Calculated properties

Q: What does r²SCAN give for Sr2TaP2 (Pnma)?
A: The average volume per atom is 26.2 A^3/atom.

Task: estimate the r2SCAN+rVV10 result for triclinic ZrAs2Se5 (#2).
Answer: calculated E_gap 0.35 eV

Task: estimate the r2SCAN+U+rVV10 result for trigonal CoInTeO5 (#143).
Answer: mass density 6.38 g/cc and energy relative to competing phases 101 meV per atom

Q: What does r2SCAN+rVV10 give for rhombohedral Y2TiSnO6 (#148)?
A: The magnetization M is 0.00 μB/atom.

Task: estimate the r²SCAN result for Rb6Co2O7 (P21/c).
Answer: degree of spin polarisation of a current flowing in the best direction 0.00 %, maximum altermagnetic splitting ΔE_max 0.00 eV, mean altermagnetic band splitting 0.000 eV and stabilization energy of the best altermagnetic state over the best non-altermagnetic state -171.5 meV per magnetic atom

Task: estimate the r²SCAN result for tetragonal MnAu6Zn (#123).
Answer: mass density 16.05 g/cc, energy relative to competing phases 21 meV per atom, energy of cohesion 3.33 eV/atom and density of states at the Fermi level 0.32 per eV per atom

Task: estimate the r²SCAN result for trigonal LaMnFeCrN4 (#145).
Answer: magnetization M 0.25 μB/atom

Q: What does r²SCAN give for tetragonal Co2Ga3 (#139)?
A: The shear modulus is 65 GPa and the Young modulus is 167 GPa.

Task: estimate the r2SCAN+U result for triclinic CaLa3Mn2TiNbO12 (#1).
Answer: mass density 5.82 g/cc and energy relative to competing phases 7 meV per atom

Task: estimate the PBEsol+DMFT at 600 K with a fixed double counting result for MnCo3Ga12 (Amm2) (double counting: fixed, bands: pbesol, kelvin: 600).
Answer: minimum of the magnetic-ion character at the VBM and at the CBM (DMFT, 0 if gapless or if the gap is set by a wide band) 0.00 %

Task: estimate the r²SCAN result for orthorhombic Hf2GeO6 (#60).
Answer: ΔEf -3.10 eV/atom

Task: estimate the r2SCAN+rVV10 result for triclinic CuCdSi3As5 (#1).
Answer: mass density 4.86 g/cc, energy relative to competing phases 27 meV per atom, energy of cohesion 3.63 eV/atom and density of states at the Fermi level 0.02 per eV per atom

Task: estimate the AFQMC on the volume (with the RPA's size correction) result for chalcopyrite zinc silicon nitride.
Answer: AFQMC atomic volume 10.29 A^3/atom, AFQMC volume correction 0.6 % and AFQMC bulk modulus 217 GPa

Task: estimate the r2SCAN+U result for perovskite-type CdVO3.
Answer: shear modulus 93 GPa and Young modulus 242 GPa

Q: What does r²SCAN give for cubic caesium auride (#225)?
A: The calculated E_gap is 2.35 eV.
Experiment gives CsAu (Pm-3m) a band gap of 2.5 eV.

Task: estimate the r2SCAN+U result for orthorhombic CuNiCoFeO4 (#61).
Answer: average volume per atom 10.4 A^3/atom

Q: What does r²SCAN give for rhombohedral Rh2Si3S3 (#148)?
A: The shear modulus is 81 GPa and the Young modulus is 202 GPa.

Q: What does r²SCAN give for tetragonal WFe2Co9Ga4 (#123)?
A: The average volume per atom is 11.9 A^3/atom.

Task: estimate the r2SCAN+rVV10 result for Ruddlesden-Popper Sr3Mo2O7 (#139).
Answer: maximum local magnetic moment 0.81 μB, magnetisation μ0M 0.00 T, Fermi-level spin polarization magnitude 0.00 % and energy of the lowest non-ferromagnetic order relative to the ferromagnetic state -128 meV per magnetic atom

Task: estimate the r2SCAN+U result for orthorhombic Cu3Be2O5 (#47).
Answer: B0 187 GPa

Q: What does GGA-PBEsol give for cubic PdIn(201) surface (#198)?
A: The vacuum work function is 4.50 eV.

Q: What does r²SCAN give for tetragonal VCr2Cu (#129)?
A: The average volume per atom is 12.9 A^3/atom.

Task: estimate the r²SCAN result for orthorhombic Ba3Sr6La6Al6Re4O35 (#71).
Answer: ΔEf -3.06 eV/atom

Task: estimate the r²SCAN result for triclinic AuScO (#2).
Answer: ΔEf -2.36 eV/atom